Y2CN2O2 (P63/mmc), neutral O interstitial, 42-atom cell / DFT-HSE06 / calculated widest gap near the Fermi level 4.611 eV / calculated gap between filled and empty levels 4.611 eV
Hg2Zn4S5Se (P3m1), gallium-for-mercury substitution (site 1 of 2), site fraction 1/6 / r2SCAN+SOC / calculated widest gap near the Fermi level 0.763 eV / calculated gap between filled and empty levels 0.000 eV
In2Si2O7 (C2/m), Rh substituting for Si, 1 in 6 / DFT-HSE06 / calculated widest gap near the Fermi level 2.588 eV / calculated gap between filled and empty levels 2.588 eV / net spin moment of the cell 1 μB / largest spin moment on one atom 0.602 μB
Tl2CO3 (C2/m) / DFT-HSE06 / calculated widest gap near the Fermi level 3.808 eV / calculated gap between filled and empty levels 3.808 eV
KLiMgO2 (C2/m), beryllium-for-lithium substitution, site fraction 1/6 / DFT-HSE06 / calculated widest gap near the Fermi level 4.136 eV / calculated gap between filled and empty levels 0.000 eV
Sb2SeTe2, neutral Te-on-Sb antisite (next to 2 Se and 4 Te) in a sheet, 20-atom cell / DFT-HSE06 (remark: doubtful: a missing or small moment may come from starting with too little spin, or none) / calculated widest gap near the Fermi level 0.493 eV / net spin moment of the cell 0.000 μB / largest spin moment on one atom 0.000 μB
CrAl (Fd-3m), neutral chromium on the aluminum site, supercell of 32 atoms / MN12-SX (remark: doubtful) / calculated widest gap near the Fermi level 0.226 eV / calculated gap between filled and empty levels 0.226 eV / net spin moment of the cell 3 μB / largest spin moment on one atom 3.540 μB
MgCd2Hg4Te7 (P1), aluminum-for-cadmium substitution (site 2 of 2), site fraction 1/4 / DFT-r2SCAN / calculated widest gap near the Fermi level 0.323 eV / calculated gap between filled and empty levels 0.000 eV
Y4Zn2Ge2AsN7 (P1), middle pair / DFT-HSE06 (remark: doubtful: the cells may differ in a second way, such as a distortion that only some of them made, so their differences needn't come from the stated change) / calculated widest gap near the Fermi level 1.954 eV / calculated gap between filled and empty levels 1.954 eV
Ca2BiTaO6 (R-3), Pb substituting for Bi, 1 in 4 / DFT-PBEsol / calculated widest gap near the Fermi level 1.546 eV / calculated gap between filled and empty levels 0.000 eV
BiSeI (P21/m) / DD-PBE0 / calculated widest gap near the Fermi level 1.875 eV / calculated gap between filled and empty levels 1.875 eV [observed: BiSeI (Pnma): optical gap = 1.3 eV (light polarised E parallel to c)]
Ga6PAs5 (P31m), neutral missing gallium atom (site 3 of 3), supercell of 36 atoms / DFT-r2SCAN / calculated widest gap near the Fermi level 0.982 eV / calculated gap between filled and empty levels 0.000 eV
Ag2CO3 (P21/m), zinc-for-carbon substitution, site fraction 1/6 / DD-r2SCANH / calculated widest gap near the Fermi level 1.542 eV / calculated gap between filled and empty levels 0.215 eV [observed: Ag2CO3 (P21/m): optical gap = 2.36 eV (from a Tauc plot for an indirect gap, at an unstated temperature, by diffuse reflectance, on a powder)]
SrWO4 (C2/c), Ge substituting for W, 1 in 4 / DFT-HSE06 / calculated widest gap near the Fermi level 3.630 eV / calculated gap between filled and empty levels 1.724 eV / net spin moment of the cell 2 μB / largest spin moment on one atom 0.678 μB
SnSi7Ge8 (Pmm2), neutral Si-on-Ge antisite (site 3 of 6), 32-atom cell / mBJ / calculated widest gap near the Fermi level 0.825 eV / calculated gap between filled and empty levels 0.825 eV
Sc3In2Al3N8 (R3m), Cd substituting for In (site 2 of 2), 25% Cd / DFT-HSE06 (remark: doubtful: the moment doesn't fit the electron count, so bands are partly filled on this k-mesh) / calculated widest gap near the Fermi level 0.653 eV / calculated gap between filled and empty levels 0.000 eV / net spin moment of the cell 0.750 μB / largest spin moment on one atom 0.637 μB
β-Al2TiO5 (Cmcm), Sn substituting for Ti, 1 in 6 / r2SCAN+rVV10 / calculated widest gap near the Fermi level 3.557 eV / calculated gap between filled and empty levels 3.557 eV
ordered PbS0.5Se0.5 (Cm), arsenic-for-sulfur substitution (site 3 of 3), doped with 11.1% arsenic / DFT-HSE06 / calculated widest gap near the Fermi level 0.624 eV / calculated gap between filled and empty levels 0.000 eV [observed: undoped PbS0.5Se0.5 (alloy, Fm-3m): band gap = 0.33 eV (300 K)]
Cu2ZnSnS4 (I-42m), beryllium-for-tin substitution, site fraction 1/4 / sX-LDA / calculated widest gap near the Fermi level 0.891 eV / calculated gap between filled and empty levels 0.000 eV / largest spin moment on one atom 0.152 μB
Sr2Bi2O5 (Pnma), titanium-for-bismuth substitution (site 2 of 2), site fraction 1/8 / DFT-r2SCAN / calculated widest gap near the Fermi level 1.482 eV / calculated gap between filled and empty levels 0.922 eV
Cd4OF6 (P42/nmc) / DFT-HSE06 / calculated widest gap near the Fermi level 3.700 eV / calculated gap between filled and empty levels 3.700 eV
chalcopyrite CdGeAs2 / DFT (LDA) / calculated widest gap near the Fermi level 0.241 eV / calculated gap between filled and empty levels 0.241 eV [observed: band gap = 0.53 eV]
LuAlB2O6 (R-3), chlorine-for-oxygen substitution, site fraction 1/24 / DFT (LDA) / calculated widest gap near the Fermi level 3.578 eV / calculated gap between filled and empty levels 0.685 eV
Sc6InAlN8 (P-42m), neutral Sc vacancy (site 2 of 3), 32-atom cell / PBE0-1/3 (remark: doubtful: the cell, or its vacuum, may be too small for this result) / calculated widest gap near the Fermi level 1.025 eV